First-principles data

## NbO12Y6 (R-3)
PBEsol results
incompressibility: 161 GPa

## Rb2CrH5 (P4/mmm)
HISS results
remark: not the ground state
incompressibility: 21 GPa

## WMo2S2Se4 (Cm)
rVV10 results
incompressibility: 52 GPa

## Rh2CdIn (P4/mmm)
PBEsol results
incompressibility: 169 GPa

## scheelite-type LuVO4 (I41/a)
PET-OMAD-S (machine-learned potential) results
incompressibility: 112 GPa
experiment: LuVO4 (I41/amd): bulk modulus = 147 GPa (powder, high-pressure X-ray diffraction in methanol-ethanol)

## Cu2GeLa2Sn (P-6m2)
HSE06 results
incompressibility: 73 GPa

## Au4MgSn (F-43m)
MACE-MPA-0 (machine-learned potential) results
incompressibility: 84 GPa

## TaRuSi (Cmcm)
PBEsol results
incompressibility: 254 GPa

## AgNi2Y3 (P4/mmm)
PBEsol results
incompressibility: 86 GPa

## As2Be2LiNa (P-3m1)
PBEsol results
incompressibility: 48 GPa

## BaS3Sr2 (Immm)
SevenNet-l3i5 (machine-learned potential) results
incompressibility: 38 GPa

## LaScOTe2 (P4/nmm)
r2SCAN results
incompressibility: 59 GPa

## Pb2HfTiO6 (Cm)
PBEsol results
incompressibility: 118 GPa

## Ga4AlBAs6 (P3m1)
GFN1-xTB (tight binding) results
incompressibility: 68 GPa

## Ge3Mn4PbSr2 (Amm2)
r2SCAN results
remark: doubtful: it relaxed to a cell whose proportions differ from the given one's by over 8%
incompressibility: 53 GPa

## CaSiZn (P4/nmm)
PET-OMAD-S (machine-learned potential) results
incompressibility: 58 GPa

## MgHgTe2 (Pmn21)
LDA results
incompressibility: 39 GPa

## Cu2PbSb2Sr (P-3m1)
HSE06 results
incompressibility: 53 GPa

## CdHg2MnS4 (Cm)
MACE-MPA-0 (machine-learned potential) results
remark: not the ground state
incompressibility: 48 GPa

## Be3MgS3Se (P3m1)
SevenNet-0+D3(BJ) (machine-learned potential) results
incompressibility: 74 GPa

## Cu7V (Fm-3m)
PBEsol results
incompressibility: 159 GPa

## CoNi2 (I4/mmm)
SevenNet-0 (machine-learned potential) results
incompressibility: 200 GPa

## Al3Ga3Y2 (Pmmm)
HSE06 results
incompressibility: 74 GPa

## CoIrTa (P6_3/mmc)
HSE06 results
incompressibility: 312 GPa

## CoCs2NiPdS4 (C2/m)
PBEsol results
incompressibility: 24 GPa

## OSb2Sr4 (I4mm)
SevenNet-l3i5 (machine-learned potential) results
incompressibility: 37 GPa

## BiO4P4Sb3 (P1)
rVV10 results
incompressibility: 33 GPa

## InMgNi2 (P6_3/mmc)
PET-OMat-S (machine-learned potential) results
incompressibility: 101 GPa

## C5Si4Sn (I-4m2)
PBEsol results
incompressibility: 201 GPa

## OTaTi3 (Pm-3m)
HSE06 results
incompressibility: 190 GPa

## Hf2N6NbV3 (P-6m2)
PET-OMAD-S (machine-learned potential) results
incompressibility: 285 GPa

## GaMgPdRh (F-43m)
PET-OMAD-S (machine-learned potential) results
incompressibility: 145 GPa